We ran DFT (PBE) on Al incorporated on the Si sublattice (site 2 of 3) in ordered TiSi₀.₇₅Ge₀.₂₅ in P2/m, #10 (-1% biaxial strain in the (001) plane (indexed on the ordered cell), 8.33% Al doping) and found that its lattice constant a is 4.325 Å, its length of lattice vector b is 3.616 Å, its unit-cell parameter c is 7.697 Å, its doped-site bond distance d_avg, averaged over the 12 nearest neighbours is 2.758 Å and its change in average atomic volume is 0.446 %. Measurements on SrTiO3 (Pm-3m) find a band gap of 3.2 eV (cubic perovskite). We ran GW (G₀W₀@PBE) on cubic SrTiO₃ and found that its computed band-gap energy is 3.5 eV. When a (001)-oriented film of ScSb (scandium antimonide) (about 12 Å thick, with yttrium in place of the outermost scandium) is calculated with LDA (VWN), the electronic density of states near the Fermi level (within about 0.2 eV) is 0.208 states/eV per atom. When ordered CdS₀.₅Se₀.₅ in P4̄m2, #115 is calculated with DFT (LDA), the G_VRH is 16.54 GPa, the Hill-averaged Young's modulus is 45.71 GPa, the C11 is 93.10 GPa, the C12 is 43.04 GPa, the C13 is 57.99 GPa and the C33 is 76.54 GPa. We ran DFT (PBEsol) on Sb incorporated on the Te sublattice (site 2 of 3) in ordered Cd₀.₇₅Hg₀.₂₅S₀.₂₅Te₀.₇₅ in Pm, #6 (substituted fraction x = 1/12) (remark: doubtful: the moment doesn't fit the electron count, so bands are partly filled on this k-mesh) and found that its cell spin magnetic moment is 0.745 Bohr magnetons and its largest atomic spin magnetic moment is 0.112 Bohr magnetons. When a (110) film of CdSe (about 13 Å thick, with S for the outermost Se) is calculated with HSE06@PBE, the computed direct band gap is 1.774 eV. When the (010) face of TaPO in P2₁/c, #14 (film thickness 5.7 Å) is calculated with DFT (r2SCAN) (remark: doubtful: it includes the strain energy of another functional's geometry), the surface energy is 1.2 J/m². Measurements on InP (phase not stated) find an ionisation energy of 5.69 eV (photothreshold). We ran vdW-DF-cx on the (112̄0) face of wurtzite InP in P6₃mc, #186 (film thickness 6.3 Å) and found that its valence band maximum below the vacuum level is 5.5 eV. When Ca3SiO (Pnma) is measured, the band gap is 0.87 eV (powder, diffuse reflectance). When Ca₃SiO in Pm3̄m, #221 is calculated with HSEsol, the computed band-gap energy is 0.4 eV. We ran DFT (PBE) on the (100) face of CoCdAs (cobalt cadmium arsenide) in P4/nmm, #129 (film thickness 10.0 Å) (remark: doubtful) and found that its workfunction is 4.3 eV. We ran DFT (PBEsol) on the (112̄0) face of CuPt-ordered Al₀.₅Ga₀.₅As in R3m, #160 (film thickness 4.0 Å) and found that its electron affinity (EA) is 3.8 eV. When C incorporated on the N sublattice (site 4 of 4) in alpha-Si₃N₄ (substituted fraction x = 1/16) is calculated with PBE+D3, the cell spin magnetic moment is 1 Bohr magnetons and the largest atomic spin magnetic moment is 0.823 Bohr magnetons.